Calculated properties

- AlB3N4 (Imm2, No. 44): PET-OMat-S+D3(BJ) (machine-learned potential) volume per atom 10.6 Å³ per atom
- yttrium orthoaluminate (R32, No. 155): SevenNet-l3i5+D3(BJ) (machine-learned potential) volume per atom 11.4 Å³ per atom [experimental value: YAlO3 (P63/mmc): volume 12.34 Å³/atom (diffraction)]
- Sn3Ge2C9 (R3m, No. 160), at a pressure of 1 GPa: vdW-DF2 volume per atom 13.5 Å³ per atom
- Al4HfZrC5 (R3m, No. 160), +1.5% (0001) biaxial strain: DFT (r2SCAN) volume per atom 12.2 Å³ per atom
- beta-germanium telluride: PET-MAD-S 1.6 (machine-learned potential) volume per atom 26.7 Å³ per atom [experimental value: volume 26.81 Å³/atom (diffraction)]
- Cu3AsSe4 (I-42m): DFT (r2SCAN) volume per atom 21.4 Å³ per atom
- body-centered cubic platinum: DFT (PBE) volume per atom 15.8 Å³ per atom [experimental value: Pt (Fm-3m): volume 15.08 Å³/atom (diffraction)]
- 3C-silicon carbide (F-43m, No. 216), -1% (001) biaxial strain: Tersoff (force field) volume per atom 10.2 Å³ per atom [experimental value: unstrained SiC (F-43m): volume 10.35 Å³/atom (diffraction)]
- AgCuFeO2 (Pnma, No. 62): PBE+U volume per atom 13.4 Å³ per atom
- PdAl4 (Ccce, No. 68): PET-OMat-S (machine-learned potential) volume per atom 17.7 Å³ per atom
- SnGe (C2/m, No. 12), +4.5% (010) biaxial strain: DFT (PBEsol) volume per atom 22.7 Å³ per atom
- Li2TaNbO6 (Fm-3m, No. 225): MACE-MPA-0 (machine-learned potential) volume per atom 12.6 Å³ per atom
- PbZnSTe (P4/mmm), at 0.5 GPa: PET-MAD-S 1.6 (machine-learned potential) volume per atom 25.7 Å³ per atom
- LuGaO3 (C2/m, No. 12): MACE-MPA-0 (machine-learned potential) volume per atom 13.1 Å³ per atom
- NaYAsBr (R3m), at 2 GPa: DFT (LDA) volume per atom 24.0 Å³ per atom
- LaY (R3m), -0.5% biaxial strain in the (0001) plane: DFT (LDA) volume per atom 32.0 Å³ per atom
- GeSiN2O (Cc): SevenNet-l3i5 (machine-learned potential) volume per atom 13.1 Å³ per atom
- Ta10Ge5Si (Fmm2, No. 42), -1.2% (001) biaxial strain: MACE-MPA-0 (machine-learned potential) volume per atom 16.2 Å³ per atom
- Ge3Si5 (Amm2): GFN1-xTB (tight binding) volume per atom 22.8 Å³ per atom
- Mo2SSe3 (P3m1, No. 156): r2SCAN+D3(BJ) volume per atom 19.8 Å³ per atom
- BaAl2ZrO6 (P21/m, No. 11): PET-MAD-S 1.6 (machine-learned potential) volume per atom 13.9 Å³ per atom
- Hf2ZrNb2N5 (R-3m, No. 166), +1% (0001) biaxial strain: MACE-MPA-0 (machine-learned potential) volume per atom 11.6 Å³ per atom
- WMoO6 (Pmn21, No. 31), -1% (010) biaxial strain: r2SCAN+rVV10 volume per atom 12.2 Å³ per atom
- Hf6NbC4N3 (R3m, No. 160): DFT (r2SCAN) volume per atom 12.0 Å³ per atom
- Ga7Te10 (R32, No. 155), at a pressure of 2 GPa: DFT (r2SCAN) volume per atom 30.2 Å³ per atom [experimental value: Ga7Te10 (R32) at ambient pressure: volume 31.10 Å³/atom (diffraction)]
- VReS2Te2 (P-6m2, No. 187), -1.5% (0001) biaxial strain: PBE+D3(BJ) volume per atom 18.3 Å³ per atom
- YScTa2O8 (P2, No. 3), uniaxially strained by -1.5% along [100]: DFT (LDA) volume per atom 11.7 Å³ per atom
- In2AlSbAs2 (Imm2): DFT (PBE) volume per atom 29.6 Å³ per atom
- Ca6BiSiN2 (Fm-3m, No. 225): DFT (r2SCAN) volume per atom 22.6 Å³ per atom
- GaAl2N3 (Cm, No. 8), uniaxially strained by +1% along [100]: DFT (PBE) volume per atom 11.1 Å³ per atom
- Pb5Bi (R32, No. 155): DFT (PBE) volume per atom 31.8 Å³ per atom
- β-magnesium arsenide: PET-MAD-S 1.6+D3(BJ) (machine-learned potential) volume per atom 20.7 Å³ per atom [experimental value: Mg3As2 (Pn-3m): volume 22.70 Å³/atom (diffraction)]